Computed values

- As4 Pb1 Se7 (P3̄m1, no. 164): SCAN+rVV10 V/N 23.8 Å³ per atom
- lanthanum yttrium oxide (LaYO₃) (P3m1, no. 156): LDA V/N 14.2 Å³ per atom
- La2 Sb1 Se1 (Fd3̄m, no. 227): SevenNet-0 (machine-learned potential) V/N 31.8 Å³ per atom
- Cu1 Ge2 Ni1 Y1 (I4̄m2, no. 119): PBEsol V/N 16.0 Å³ per atom
- Fe1 Nb3 (P4/mmm, no. 123): PBEsol V/N 15.5 Å³ per atom
- rocksalt gallium telluride (Fm3̄m, no. 225), +1.5% uniaxial strain along [001]: r²SCAN V/N 25.3 Å³ per atom [experimental value: unstrained GaTe (C2/m): volume 29.94 Å³/atom (diffraction)]
- B1 In3 P4 (Imm2, no. 44), -1.2% biaxial strain in the (001) plane: PBEsol V/N 22.1 Å³ per atom
- Cu2 S3 Se1 Sn1 Zn1 (Cc, no. 9): r²SCAN V/N 20.8 Å³ per atom
- MnPt3Ni12 (P4/mmm): PET-OMat-S (machine-learned potential) V/N 11.9 Å³ per atom
- lithium orthovanadate (Li₃VO₄) (P2/c, no. 13), -3% uniaxial strain along [010]: HSE06 V/N 8.2 Å³ per atom [experimental value: unstrained Li3VO4 (Pmn21): volume 10.65 Å³/atom (diffraction)]
- Pb4ZnS5 (R-3m): PBEsol V/N 23.5 Å³ per atom
- Ba3 Cu2 O5 (Immm, no. 71): CHGNet 0.3.0 (machine-learned potential) V/N 16.8 Å³ per atom
- Cr1 Hf2 N4 Ti1 (Imma, no. 74): SevenNet-l3i5 (machine-learned potential) V/N 10.6 Å³ per atom
- Al1 Cu2 In1 S1 Se3 (P1, no. 1): PET-OMAD-S (machine-learned potential) V/N 21.8 Å³ per atom
- Pb4Sn4S2Te5Se (P2/m): PET-OMat-S (machine-learned potential) V/N 31.3 Å³ per atom
- Hf2 Se6 Ti1 (R3̄, no. 148): r2SCAN+D3(BJ) V/N 24.0 Å³ per atom
- C1 Re2 Si2 Y2 (C2/m, no. 12), at 12 GPa: MACE-MPA-0 (machine-learned potential) V/N 15.9 Å³ per atom
- Co5 Ge1 Pb1 (P4/mmm, no. 123): PBEsol V/N 13.0 Å³ per atom
- tin dioxide (SnO₂) (Pnma, no. 62): PBEsol V/N 11.7 Å³ per atom [experimental value: SnO2 (P42/mnm): volume 11.91 Å³/atom (diffraction)]
- K3MgZn2As3O12 (C2): PBEsol V/N 17.3 Å³ per atom
- SiC (P-3m1): PET-OMAD-S (machine-learned potential) V/N 10.6 Å³ per atom [experimental value: SiC (R3m): volume 10.35 Å³/atom (diffraction)]
- As1 P5 Sc8 Se2 (Immm, no. 71): r²SCAN V/N 19.4 Å³ per atom
- Ca1 F6 In1 V1 (P312, no. 149), +1% uniaxial strain along [0001]: PBEsol V/N 17.4 Å³ per atom
- In5 Pd1 (P4/mmm, no. 123), +0.75% uniaxial strain along [110]: PBEsol V/N 24.7 Å³ per atom
- Cs2 In1 Sb1 (P2₁/m, no. 11): PET-OMAD-S (machine-learned potential) V/N 46.7 Å³ per atom
- S8 Sn2 Ta1 Zr1 (P2/m, no. 10): r2SCAN+D3(BJ) V/N 22.5 Å³ per atom
- ZrRuSi (Ima2): r²SCAN V/N 15.8 Å³ per atom [experimental value: ZrRuSi (P-62m): volume 15.78 Å³/atom (diffraction)]
- Al3 Co2 Cu1 (P3m1, no. 156): PBEsol V/N 13.1 Å³ per atom
- CsKTl2Se4 (I422), I422 order with 100% unlike pairs: PET-MAD-S 1.6+D3(BJ) (machine-learned potential) V/N 31.6 Å³ per atom
- In2AlPAs2 (Pm), +1% uniaxial strain along [001]: MACE-MPA-0 (machine-learned potential) V/N 26.5 Å³ per atom
- Ca1 Cd1 H1 P1 (P6₃mc, no. 186): r²SCAN V/N 19.1 Å³ per atom
- Ir3 Mn1 (Pm3̄m, no. 221): SevenNet-0 (machine-learned potential) V/N 13.9 Å³ per atom